formula, symmetry, case, theory, remark, result, measured
Sn3Ge5Si6, P1, -, DFT (PBEsol), -, DOS within ~0.4 eV of EF 0.128 states/eV per atom, -
cubic ordered Al₀.₂₅In₀.₇₅As, P4̄3m, -, DFT-LDA, -, theoretical VBM–CBM gap 0.00 eV, -
Au2CuSn3, Cmcm, -, DFT (PBEsol), -, DOS within ~0.4 eV of EF 0.378 states/eV per atom, -
trigonal CsMoTeO₆, P312, -, DFT (PBEsol), -, minimum optical phonon frequency ω_min at the Γ point (imaginary modes negative) 50.18 cm-1, -
trigonal Y₃AgIn₅, P31m, "neutral In self-interstitial (Inᵢ), cell size N_atoms = 27", r2SCAN meta-GGA, -, DOS within ~0.4 eV of EF 0.456 states/eV per atom, -
HgZnSSe, P2221, "(110) surface, 16.3 Å film", HISS, -, ionization potential (IP) 6.43 eV, -
Ag12Ga3Sn, P4/mmm, -, r2SCAN meta-GGA, doubtful, DOS within ~0.4 eV of EF 0.333 states/eV per atom, -
tetragonal ordered Mg₀.₅Zn₀.₅O, P4̄m2, "(100) face, 8.1 Å thick film", PBEsol+D3(BJ), doubtful: it includes the strain energy of another functional's geometry, surface energy 1.54 J/m^2, -
Mg3N2, P63/mmc, "C substituting for N (5-fold site), 1 in 28", r2SCAN meta-GGA, -, unit-cell parameter a 3.463 Å; unit cell dimension c 12.13 Å; mean distance between the dopant and its 5 nearest neighbours 2.092 Å; ΔV/V (per-atom volumes) 0.709 %, -
cubic K₂HfTaO₆, Fm3̄m, "Ca on the K site (Ca(K)), 1 out of 8", TM, -, DOS within ~0.4 eV of EF 0.406 states/eV per atom, -
monoclinic Pb₃CdSnTe₅, Cm, -, vdW-DF2, doubtful, effective mass of electrons 0.13 m_0, -
FeCo2Ni4, Cm, -, r2SCAN meta-GGA, -, DOS within ~0.4 eV of EF 0.942 states/eV per atom; spin polarisation in the vicinity of the Fermi level -70.63 %; maximum site-projected spin moment 2.868 μ_B, -
trigonal HfTiInN, P3̄m1, "neutral Hf-on-Ti antisite (Hf(Ti)), 32-atom cell, chemical potentials of the pure elements", N12, doubtful: it includes the strain energy of another functional's geometry, E_form 0.04 eV, -
hexagonal Zr₅Ga₃, P6₃/mcm, "Hf on the Zr site (Hf(Zr)) (8-fold site), 1 out of 20", r²SCAN+SOC, -, DOS within ~0.4 eV of EF 0.848 states/eV per atom, -
Ta6Nb5, C2/m, "(100) surface, 17.6 Å film", vdW-DF2, doubtful: it includes the strain energy of another functional's geometry, surface energy 2.15 J/m^2, -
tetragonal ordered La₄Ge₂.₅Sn₀.₅, I4̄, "As on the Ge site (As(Ge)) (site 1 of 2), 1 out of 10", DFT (PBEsol), -, DOS within ~0.4 eV of EF 0.643 states/eV per atom, -
SrRh2Sn2, P4/nmm, -, r²SCAN+SOC, doubtful: it includes the strain energy of another functional's geometry, formation energy from the elements -0.68 eV atom⁻¹, -
tetragonal CaRuNiSi₂, I4̄m2, "(100) face, 4.0 Å thick film", r2SCAN meta-GGA, doubtful, DOS within ~0.2 eV of EF 0.675 states/eV per atom, -
CrCo5, Amm2, "(010) surface, 3.7 Å film", DFT (PBEsol), doubtful, average nearest-neighbor distance ⟨dNN⟩ 2.324 Å; extent of the slab's atomic coordinates along the surface normal 2.365 Å; min. internuclear distance 2.135 Å, -
monoclinic Sn₂Ge₂SSe₇, Pm, "Al on the Ge site (Al(Ge)) (next to 2 S and 4 Se), 1 out of 4", DFT-LDA, -, theoretical gap between the highest occupied and lowest unoccupied levels 0.000 eV, -
tetragonal IrRhCo₂, I4̄m2, "neutral vacant Ir site (Va(Ir)), 36-atom cell, chemical potentials of the pure elements", r2SCAN meta-GGA, -, E_form 1.44 eV, -
tetragonal Mg₄Zr₅, I4/mmm, "(100) face, 4.7 Å thick film", r2SCAN meta-GGA, -, DOS within ~0.2 eV of EF 1.193 states/eV per atom, -
monoclinic NaAuSe₂, P2₁/c, "(010) face, 16.7 Å thick film", vdW-DF-cx, doubtful: it includes the strain energy of another functional's geometry, surface energy 0.85 J/m^2, -
rhombohedral Mg₃Ag₂Al₇, R3̄m, "Sn on the Al site (Sn(Al)) (7-fold site), 1 out of 28", r2SCAN meta-GGA, "doubtful: the cells may differ in a second way, such as a distortion that only some of them made, so their differences needn't come from the stated change", substitution energy 0.49 eV, -
tetragonal InAl₂BN₄, P4̄2m, "neutral Li interstitial (Liᵢ), 64-atom cell, chemical potentials of the pure elements", DFT-LDA, doubtful: it includes the strain energy of another functional's geometry, E_form 0.90 eV, -
RbMo3S3, P63/m, "Cs substituting for Rb, 1 in 4", r2SCAN meta-GGA, -, theoretical gap between the highest occupied and lowest unoccupied levels 0.000 eV, -
CoC14N2H18O5, Pm, "Cl substituting for O (site 1 of 5), 1 in 5", HSE06 hybrid DFT, doubtful, theoretical largest energy gap near the Fermi level 1.780 eV, -
Co4Zn, I4/m, -, DFT-LDA, -, DOS within ~0.2 eV of EF 1.267 states/eV per atom; spin polarisation in the vicinity of the Fermi level -66.50 %; maximum site-projected spin moment 1.451 μ_B, -
monoclinic Mg₄AlGa₃S₁₀, Cm, -, rev-vdW-DF2, -, theoretical VBM–CBM gap 1.31 eV, -
orthorhombic LuFeO₃, -, -, DFT (PBEsol), doubtful, volume per atom 10.2 Å^3/atom, volume 10.94 Å³/atom (diffraction)
orthorhombic Cs₄Cu₃AgO₄, Fmm2, -, DFT-LDA, -, volume per atom 23.3 Å^3/atom, -
orthorhombic PdPt₃Ge₂, Pmc2₁, "(110) face, 9.9 Å thick film", r²SCAN+SOC, doubtful: it includes the strain energy of another functional's geometry, surface energy 1.28 J/m^2, -